Compound	Space group	System	observed	Method	Remark	Result
vanadium ruthenium silicide (V3Ru4Si)	R-3m	(10-11)-oriented surface	-	DFT-r2SCAN	-	E_surf 2.69 J/m²
La3GeI3	I4132	-	-	r2SCAN+rVV10	-	crystallographic density Dx 5.71 g/cc; E_hull (compound itself excluded from the hull) -37 meV per atom; cohesive energy 4.51 eV atom⁻¹; DOS at EF 0.41 per eV per atom
cubic SnRb2I6	-	-	-	DFT-HSE06	-	calculated Eg (direct) 0.68 eV
V2Si4O11	P-1	-	-	r2SCAN+U	-	bulk modulus B0 93 GPa
InSbTe3	R3m	-	-	r2SCAN+rVV10	-	shear modulus G 11 GPa; Young's modulus 29 GPa
double perovskite ScBa2SbO6	-	-	-	diffusion Monte Carlo on cohesion (with LDA's fixed nodes, against r2SCAN)	-	diffusion Monte Carlo correction to the cohesive energy -0.07 eV atom⁻¹
chalcopyrite InAgS2	I-42d	(102)-oriented surface	-	DFT-r2SCAN	-	E_surf 0.49 J/m²
Zr4AuIn3	P4/mmm	-	-	DFT-r2SCAN	-	E_f -0.47 eV atom⁻¹
lithium holmium palladium oxide (LiHoPd6O8)	Pm-3	-	-	r2SCAN+rVV10	4f moments left out	magnetic moment 0.00 μ_B/atom
samarium vanadium antimonide (SmVSb3)	Pbcm	-	-	DFT-PBEsol	-	E_f -0.58 eV atom⁻¹
AlSrSiH	P3m1	-	band gap = 0.63 eV (powder, optical absorption)	DFT-HSE06	-	calculated energy gap 1.14 eV
Na4P4O12·4H2O	P-1	-	NaH2PO4 (P21/c): formation enthalpy = -1536.8 kJ/mol (298 K)	r2SCAN+rVV10	-	E_f -1.92 eV atom⁻¹
NaTeF5	Pnma	-	-	diffusion Monte Carlo on cohesion (with LDA's fixed nodes)	-	DMC atomization energy per atom 3.50 eV atom⁻¹
barium platinum oxide (BaPtO3)	P63mc	-	-	DFT-r2SCAN	-	calculated energy gap 2.40 eV
orthorhombic SiSe2	Ibam	-	-	rev-vdW-DF2	-	interchain binding energy 129 meV/Å; ΔE (isolated chain − lowest-energy solid) 147.8 meV/Å
silver zinc gallium sulfide (AgZn3GaS5)	C2221	-	-	DFT-HSE06	-	calculated energy gap 2.78 eV
zirconium boride (ZrB)	R-3m	(0001)-oriented surface	-	DFT-r2SCAN	-	E_surf 1.76 J/m²
InTi2C MAX phase	-	-	-	DFT-r2SCAN	-	average volume per atom 15.0 Å³/atom
magnesium titanium oxide (MgTi2O4)	I41/a	-	-	r2SCAN+U	-	calculated Eg (direct) 0.98 eV
niobium carbide (Nb2C)	Pbcn	-	-	DFT-r2SCAN	-	magnetic moment 0.00 μ_B/atom
CoGa4Al	I4/mcm	-	-	DFT-r2SCAN	-	bulk modulus B0 101 GPa
magnesium molybdenum nitride (Mg3MoN4)	Pmn21	(230)-oriented surface	-	DFT-r2SCAN	-	E_surf 1.33 J/m²
CuBSeS	I212121	-	-	DFT-r2SCAN	-	bulk modulus B0 109 GPa
spinel Sn3N4	-	compare: elements	band gap = 1.55 eV (γ, spinel)	DFT-PBEsol	-	GGA-PBEsol bandgap Eg 0.48 eV
lanthanum silicide (LaSi)	Cmcm	-	-	DFT-r2SCAN	the magnetic order is undecided	magnetic moment 0.07 μ_B/atom
Li2RuO3	P21/m	-	-	DFT-r2SCAN	the magnetic order is undecided	maximum local moment m_max 0.58 Bohr magnetons; magnetisation μ0M 0.22 T; Fermi-level spin polarization magnitude 100 %; energy gain of the FM state over the most stable alternative spin configuration -1 meV per magnetic atom
BiTlP2S6	P21	(102)-oriented surface	-	r2SCAN+rVV10	-	E_surf 0.31 J/m²
Mn2Ga3	P4/m	-	-	DFT-r2SCAN	-	E_f -0.17 eV atom⁻¹
RuSi4P4	P1	-	band gap = 1.9 eV (powder, diffuse reflectance)	DFT-HSE06	-	calculated energy gap 2.24 eV
Au7ZnAl2 intermetallic	I4/mmm	(114)-oriented surface	-	DFT-r2SCAN	perhaps lowered by a distortion	E_surf 0.89 J/m²
A-type Y2O3	P-3m1	-	-	AFQMC on cohesion (against r2SCAN)	-	change in cohesive energy on going from DFT to auxiliary-field QMC 0.05 eV atom⁻¹
NiSnF6	R-3	-	-	r2SCAN+U	-	crystallographic density Dx 4.68 g/cc